{"formula": "MgZnO2", "sg": "R3m", "case": "+1.6% biaxial strain in the (0001) plane", "xc": "PET-MAD-S 1.6 (machine-learned potential)", "V/N [Å^3/atom]": 12.1}
{"formula": "Co2Pt4Ge3", "sg": "Amm2, no. 38", "case": "-1% biaxial strain in the (001) plane", "xc": "DFT (PBE)", "average DOS within approximately ±0.2 eV of the Fermi level [states/eV per atom]": 0.659, "degree of spin polarisation around EF [%]": -41.99, "largest single-site spin moment (m_max) [μB]": 0.768, "energy relative to the unstrained structure [meV per atom]": 1.412, "average in-plane stress (tensile positive) [GPa]": -1.437}
{"formula": "YScN2", "sg": "P4/mmm, no. 123", "case": "on the lattice of ScInN2", "xc": "MACE-MPA-0 (machine-learned potential)", "bulk modulus B [GPa]": 235}
{"formula": "RhTe2 (rhodium ditelluride)", "sg": "Pnnm, no. 58", "case": "+0.5% uniaxial strain along [010]", "xc": "PET-OMat-S (machine-learned potential)", "V/N [Å^3/atom]": 24.5, "lab value": "unstrained RhTe2 (Pa-3): volume = 22.27 Å³/atom (diffraction)"}
{"formula": "Ru3Ta", "sg": "R-3m, no. 166", "xc": "DFT (PBE)", "calculated density [g/cm^3]": 13.58, "mean distance to the closest neighbouring atom [Å]": 2.699, "lattice constant a [Å]": 5.553, "cell length c [Å]": 19.95, "min. NN distance for Ru [Å]": 2.691}
{"formula": "ordered Ta0.5Nb0.5P", "sg": "Pmc2_1, no. 26", "xc": "PET-OMat-S (machine-learned potential)", "total energy with respect to the Pmm2-ordered phase [meV per atom]": -0.176}
{"formula": "GaAuSc", "sg": "P6_3mc, no. 186", "case": "-0.8% biaxial strain in the (0001) plane", "xc": "DFT (PBE)", "lattice constant a [Å]": 4.415, "cell length c [Å]": 6.582, "calculated density [g/cm^3]": 9.316, "mean distance to the closest neighbouring atom [Å]": 2.693, "shortest Ga–neighbor distance in the first coordination shell [Å]": 2.566, "maximum distance from Ga to its first-shell neighbors [Å]": 2.566}
{"formula": "CoVP2S6", "sg": "C2, no. 5", "xc": "rVV10", "V/N [Å^3/atom]": 19.3}
{"formula": "WS2 (tungsten disulfide)", "case": "freestanding sheet", "xc": "SCAN", "electron affinity (EA) [eV]": 4.06}
{"formula": "Cd2Cu2N", "sg": "P4/mmm, no. 123", "xc": "DFT (PBE)", "computed bandgap energy [eV]": 0.00}
{"formula": "ideal β-cristobalite germania", "xc": "DFT (PBEsol)", "V/N [Å^3/atom]": 20.9, "lab value": "GeO2 (P42/mnm): volume = 9.22 Å³/atom (diffraction)"}
{"formula": "NiPt2Co", "sg": "Pmmm, no. 47", "xc": "DFT (PBE)", "average DOS within approximately ±0.2 eV of the Fermi level [states/eV per atom]": 1.142, "average Fermi velocity [10⁵ m/s]": 3.221, "degree of spin polarisation around EF [%]": -50.53, "largest single-site spin moment (m_max) [μB]": 1.938}
{"formula": "dhcp aluminum", "xc": "DFT (PBE)", "average DOS within approximately ±0.2 eV of the Fermi level [states/eV per atom]": 0.409, "average Fermi velocity [10⁵ m/s]": 13.03}
{"formula": "VCdAgO4", "sg": "Pnma, no. 62", "xc": "DFT (PBE)", "lattice constant a [Å]": 10.02, "lattice parameter b [Å]": 7.064, "cell length c [Å]": 5.524, "calculated density [g/cm^3]": 5.696, "mean distance to the closest neighbouring atom [Å]": 1.897, "shortest O–neighbor distance in the first coordination shell [Å]": 1.708, "lab value": "a = 9.786, b = 6.994, c = 5.439 Å (diffraction, on the paper's own axes)"}
{"formula": "Cu11Ni", "sg": "P-6m2", "xc": "DFT (PBE)", "computed bandgap energy [eV]": 0.00}
{"formula": "WNb", "sg": "R-3m, no. 166", "xc": "DFT (PBE)", "average DOS within approximately ±0.2 eV of the Fermi level [states/eV per atom]": 1.125}